Calculated properties

CaAg3F6 [Cmmm] was studied in r2SCAN meta-GGA, where its formation energy equals -2.08 eV/atom. Within r2SCAN+U, VO2(M1) [P21/c] is found to have a formation energy of -2.46 eV/atom. When it is measured, the formation enthalpy is -342 kcal/mol for V2O4 (298 K). AlAsNiO5 [P-1] was studied in r2SCAN+U, where its formation energy equals -2.02 eV/atom. Within r2SCAN meta-GGA, Al16Br11I13P8 [P1] is found to have a formation energy of -0.85 eV/atom. GeHg2O4 [Fddd] was studied in r2SCAN meta-GGA, where its formation energy equals -1.01 eV/atom. Within r2SCAN meta-GGA, Cs2O10Sr2Ta2Ti [Fmm2] is found to have a formation energy of -3.10 eV/atom. Within r2SCAN meta-GGA, AlGaO3 [R3c] is found to have a formation energy of -2.68 eV/atom. AuCs4Cu3S12Si4 [C2] was studied in r2SCAN+rVV10, where its formation energy equals -0.92 eV/atom. B2Co2MoW [Pmn2_1] was studied in r2SCAN meta-GGA, where its formation energy equals -0.38 eV/atom. F7H2K3Mg3 [P4/mmm] was studied in HSE06 hybrid DFT, where its formation energy equals -2.71 eV/atom. GeNi2Zn3 [Fd-3m] was studied in r2SCAN+rVV10, where its formation energy equals -0.22 eV/atom. Within HSE06 hybrid DFT, palladium(II) fluoride (PdF2) [Pbca] is found to have a formation energy of -1.38 eV/atom. Measurements on PdF2 (P42/mnm) find a formation enthalpy of -495 kJ/mol (at 298 K, by solution calorimetry). F2La2OSe [P6_3/m] was studied in r2SCAN meta-GGA, where its formation energy equals -3.78 eV/atom. Within r2SCAN meta-GGA, AlFe3Pd5 [C2] is found to have a formation energy of -0.26 eV/atom. La2(CN2)3 [R-3c] was studied in HSE06 hybrid DFT, where its formation energy equals -0.80 eV/atom. Measurements on La2(CN2)3 (phase not stated) find a formation enthalpy of -229 kcal/mol (298 K). Within r2SCAN meta-GGA, CaMg2Te3 [P6_3/mmc] is found to have a formation energy of -1.29 eV/atom.